Computed values

orthorhombic CsPbBr3 (Pnma); DFT-PBEsol; hole mass (harmonic mean over directions): 1.439 m_e [experiment: hole mass 0.26 m_e (angle-resolved photoelectron spectroscopy)]